Computed values

Calculations on tetragonal La3In4Ge in I4/mcm ((110)-plane biaxial strain: +1.5%) with DFT (PBEsol) yield a cell length a of 8.522 Å, a lattice parameter c of 12.18 Å, a ρ_calc of 7.130 g/cm³, a mean NN distance of 3.027 Å, a shortest center-to-vertex distance in the In coordination polyhedron of 2.938 Å and a first-shell In bond distance (max.) of 3.589 Å. Experimentally, unstrained La3In4Ge (I4/mcm) has a = 8.517, c = 11.902 Å (single crystal, single-crystal X-ray diffraction).